First-principles data

compound	space group	case	functional	result	expt.
ZnCu2GeS4	P-42m, No. 111	-	derived from AFQMC on cohesion (with the RPA's size correction)	cohesive energy gain due to electron correlation 1.75 eV atom⁻¹	-
Sc3Ti5N8	R-3m	(01-12) surface	r²SCAN	surface energy 1.4 J/m²	-
Ca2La3Ge5	P21/c	-	r²SCAN	cell volume per atom 27 A^3/atom	-
KBe4P3	P-43m	(310) surface	r²SCAN	surface energy 0.5 J/m²	-
CaCO3	P-1, No. 2	-	r²SCAN	shear elastic modulus 29 GPa; Young's modulus E 77 GPa	CaCO3 (R-3c): Young's modulus 88.3 GPa (polycrystal, pressed powder compact, 8 um particles, extrapolated to zero porosity, beam bending); CaCO3 (calcite, R-3c): shear modulus 30.6 GPa (isotropic polycrystalline average)
RuV2O6	P-1	-	r²SCAN+U	cell volume per atom 10 A^3/atom	-
Nb2SrO6	Amm2, No. 38	-	r²SCAN	calculated E_g (direct) 2.88 eV	Nb2SrO6 (P21/c): band gap 4.18 eV (powder, UV-vis diffuse reflectance absorption edge)
Zn3CuTi2	P6_3/mmc, No. 194	-	r²SCAN	E_f -0.3 eV atom⁻¹	-